First-principles data

compound, space group, system, theory, remark, result, observed
rhombohedral Zr3Te2S, R32, -, r²SCAN, -, Voigt–Reuss–Hill shear modulus 63.18 GPa; isotropic Young's modulus in the Voigt–Reuss–Hill (VRH) scheme 158.9 GPa; highest zone-center phonon frequency of the computed cell 253.9 cm-1; mixing energy relative to ZrTe and ZrS in the P-6m2 structure 117.4 meV/atom, -
tetragonal ordered Mg0.25Zn0.75O, I-42m, "neutral vacancy on the O sublattice, +2.4% biaxial strain in the (001) plane, 32-atom supercell", PBEsol, -, calculated maximum gap around the Fermi energy 1.486 eV; calculated highest occupied to lowest unoccupied eigenvalue gap 1.486 eV, "Mg0.25Zn0.75O (alloy, wurtzite, P63mc): band gap 3.8 eV (film, 300 K, optical absorption)"
(11-20) rhombohedral ordered Hg0.5Mg0.5Se0.5Te0.5 surface, R3m, 11.2 Å slab, MACE-MPA-0+D3(BJ) (machine-learned potential), -, surface energy per unit area 0.3 J m-2, -
rhombohedral Bi2Se3, R-3m, "sheet, 2 layers", PBE+D3(BJ), -, conduction band minimum below the vacuum level 5.1 eV, -
trigonal WSTe, P3m1, -, r2SCAN+D3(BJ), -, a-axis lattice constant 3.342 angstrom; c-axis length 26.56 angstrom, -
trigonal ordered Ta0.5Nb0.5S2, P-3m1, -, r²SCAN, doubtful: it includes the strain energy of another functional's geometry, E_form -1.2 eV atom⁻¹, -
cubic Mo6InAs, Pm-3, "Si-on-In substitution, 1 out of 4", PBEsol, -, ΔE_sub -2.1 eV, -
HfZrS4, P2/m, "sheet, 2 layers", SevenNet-l3i5+D3(BJ) (machine-learned potential), -, cleaving energy 0.4 J m-2, -
alpha-cristobalite GeO2, P41212, -, PBE, -, a-axis lattice constant 5.094 angstrom; c-axis length 7.299 angstrom; ρ_calc 3.670 g/cm³; mean nearest-neighbour distance 1.766 angstrom; minimum nearest-neighbour distance 1.766 angstrom, "a = 4.99, c = 7.06 Å (α-cristobalite type); GeO2 (phase not stated): density 4.228 g/cm³ (298 K)"
monoclinic ordered SnSi1.5Ge1.5C, Cm, "Sb-on-Sn substitution (4-fold site), 1 out of 6", r²SCAN, doubtful: this method may have relaxed the cell to another structure than the given one, electronic DOS in a window of about ±0.4 eV centered on the Fermi energy 0.137 states/eV per atom, -
zinc-blende Sn0.5Ge0.5, -, "In-on-Sn substitution, 1 out of 16", PBEsol, -, ΔE_sub 0.3 eV, -
GaAl2Sb3, P3m1, "(11-20) surface, 8.8 Å film", HSE06@PBE, -, calculated bandgap 1.3 eV, -
(001) gamma-lithium aluminum oxide surface, -, 4.7 Å slab, PBEsol, -, mean nearest-neighbour distance 1.735 angstrom; slab thickness d between the centres of the outermost atoms 3.348 angstrom; minimum nearest-neighbour distance 1.672 angstrom, -
(110) cubic ordered Ta0.25Nb0.75 surface, Fm-3m, 7.0 Å slab, r²SCAN, -, vacuum work function 4.7 eV, -
(100) η2-AlCu surface, -, 18.9 Å slab, r²SCAN, -, electronic DOS in a window of about ±0.2 eV centered on the Fermi energy 0.227 states/eV per atom, -
hexagonal cesium cobalt trichloride, P63/mmc, -, PBE, doubtful, electronic DOS in a window of about ±0.4 eV centered on the Fermi energy 0.545 states/eV per atom; spin polarization P close to the Fermi level -95.74 %, -
monoclinic Sc3B5As8, Pm, -, PBE+rVV10L, -, electronic DOS in a window of about ±0.4 eV centered on the Fermi energy 0.273 states/eV per atom, -
orthorhombic CuBiSCl2, Cmcm, -, PBE+D3(BJ), -, a-axis lattice constant 4.016 angstrom; cell parameter along the b axis 12.52 angstrom; c-axis length 8.443 angstrom, "a = 3.969, b = 12.786, c = 8.597 Å (X-ray diffraction on powder and single crystals, on the paper's own axes)"
akimotoite (MgSiO3), R-3, "(10-11) surface, 15.6 Å film", LDA, -, mean nearest-neighbour distance 1.777 angstrom; slab thickness d between the centres of the outermost atoms 15.11 angstrom; minimum nearest-neighbour distance 1.615 angstrom, -
(11-20) rhombohedral CsLuS2 surface, R-3m, 8.1 Å slab, RPBE, doubtful: it includes the strain energy of another functional's geometry, surface energy per unit area 0.3 J m-2, -
cubic La3Sn, Pm-3m, "Al-on-Sn substitution, 1 out of 8", PBE, -, a-axis lattice constant 5.041 angstrom; average bond length at the dopant site (12 nearest neighbors) 3.550 angstrom; lattice volume change on a per-atom basis -0.401 %, -
trigonal HfZrMoN3, P3m1, "neutral vacancy on the Zr sublattice (site 1 of 2), 48 atoms per supercell, pure elements as reference", optB88-vdW, doubtful: it includes the strain energy of another functional's geometry, formation energy E_f 1.7 eV, -
delta-molybdenum mononitride, P63mc, -, PBE, -, a-axis lattice constant 5.754 angstrom; c-axis length 5.660 angstrom, "a = 5.725, c = 5.608 Å (hexagonal, superstructure cell with doubled axes)"
(110) chalcopyrite lithium gallium telluride surface, I-42d, 9.1 Å slab, PBE, -, mean nearest-neighbour distance 2.633 angstrom; slab thickness d between the centres of the outermost atoms 7.670 angstrom; minimum nearest-neighbour distance 2.502 angstrom, -
rock-salt scandium mononitride, Fm-3m, -, PBE, -, volume 11 Å3/atom, volume 10.94 Å³/atom (diffraction)
monoclinic SnSi2Ge3C6, Cm, -, r²SCAN, -, me* 0.31 m0, -
Ta2O5, Cmmm, "(010) surface, 6.6 Å film", PBEsol, -, conduction band minimum below the vacuum level 4.0 eV, Ta2O5 (phase not stated): electron affinity 3.3 eV
(11-20) trigonal Ca2SbCl surface, P3m1, 11.4 Å slab, LDA, doubtful: it includes the strain energy of another functional's geometry, surface energy per unit area 0.6 J m-2, -
hexagonal manganese(II) telluride, P63/mmc, -, PBE, not the ground state, a-axis lattice constant 4.214 angstrom; c-axis length 5.845 angstrom; ρ_calc 6.744 g/cm³; mean nearest-neighbour distance 2.838 angstrom; minimum nearest-neighbour distance 2.838 angstrom, "a = 4.193, c = 6.752 Å (300 K, diffraction), density 6 g/cm³ (hexagonal, 298 K)"
ZnTe, -, "(110) film, about 9 Å thick, with Se for the outermost Te", revPBE+D3(BJ), -, calculated bandgap 1.4 eV, -
tetragonal ThSbTe, P4/nmm, -, PBEsol, -, electronic DOS in a window of about ±0.2 eV centered on the Fermi energy 0.497 states/eV per atom, -
monoclinic ordered Sn0.75Si0.25S2, C2, -, r2SCAN+rVV10, doubtful: it includes the strain energy of another functional's geometry, E_form -0.5 eV atom⁻¹, -